Computed values

* chalcopyrite copper gallium ditelluride [No. 122], +1.5% [001] uniaxial strain: MS2 calculated smallest direct gap 0.360 eV [observed: unstrained CuGaTe2 (chalcopyrite, I-42d): band gap = 1.23 eV]
* NaLiNb₂O₆ [No. 146], biaxially strained by -2% in the (0001) plane: DFT-PBEsol calculated smallest direct gap 3.238 eV
* HgSnBr6, sheet: DFT-PBE calculated smallest direct gap 1.892 eV
* Sr4ScNbO8 [C2/m]: DFT-PBEsol calculated smallest direct gap 2.298 eV
* In₄S₅Se [No. 5]: DFT (LDA) calculated smallest direct gap 0.325 eV
* InGa₃P₄ [No. 160], biaxially strained by +2.4% in the (112̄0) plane: DFT-HSE06 calculated smallest direct gap 1.592 eV
* Ga3P2N [Cc]: DFT-PBE calculated smallest direct gap 0.905 eV
* α-trimagnesium diantimonide, +1.6% [0001] uniaxial strain: LDA (VWN) calculated smallest direct gap 1.047 eV
* Pb3ZrTi2O9 [P4mm]: DFT-HSE06 calculated smallest direct gap 3.935 eV
* HgGaSSe [No. 187]: r2SCAN+D3(BJ) calculated smallest direct gap 0.213 eV
* Pb₂LaNbO₆ [No. 25], -3% [001] uniaxial strain: DFT-PBEsol calculated smallest direct gap 2.008 eV
* GaAl₃N₄ [No. 8], biaxially strained by +2.4% in the (001) plane: DFT (LDA) calculated smallest direct gap 3.264 eV [observed: GaAl3N4 (alloy, P63mc): band gap = 5.2 eV (film, doped, 295 K, photoluminescence)]
* La₂YLuO₆ [No. 156]: DFT-PBE calculated smallest direct gap 4.231 eV
* wurtzite SiGe [P63mc]: DFT-HSE06 calculated smallest direct gap 1.151 eV
* lead zirconate titanate 50/50 [No. 87], biaxially strained by -1.2% in the (001) plane: DFT-PBEsol calculated smallest direct gap 2.151 eV
* barium zirconium oxide [No. 194]: HSE06@PBE calculated smallest direct gap 5.004 eV [observed: BaZrO3 (cubic perovskite, Pm-3m): smallest direct gap = 4.86 eV (UV-visible transmittance)]
* PbSnSSe [No. 38], at 2 gigapascals: DFT (LDA) calculated smallest direct gap 0.552 eV
* NaLiAl2O4 [Pc]: DFT-PBE calculated smallest direct gap 4.395 eV
* InHgAsS₃ [No. 9], biaxially strained by +1.5% in the (001) plane: HSE06@PBE calculated smallest direct gap 1.624 eV
* In₃P₂As [No. 156], biaxially strained by +2% in the (0001) plane: PBE0 calculated smallest direct gap 1.774 eV
* BN [F-43m], +2% biaxial strain in the (001) plane, other dimensions held: GFN1-xTB (tight binding) calculated smallest direct gap 9.296 eV [observed: BN (hexagonal (h-BN), P63/mmc): smallest direct gap = 6.45 eV (film, doped, 300 K, photocurrent excitation spectroscopy)]
* In3GaAl2N6 [P3m1], +1.5% biaxial strain in the (10-10) plane: HSE06@PBE calculated smallest direct gap 1.062 eV
* Pb₂HfSnO₆ [No. 123], at 8 gigapascals: DFT (LDA) calculated smallest direct gap 2.461 eV
* rock-salt magnesium selenide, biaxially strained by +1.2% in the (111) plane: GW (G0W0 from PBE) calculated smallest direct gap 3.663 eV [observed: unstrained MgSe (zincblende, F-43m): band gap = 4.0 eV]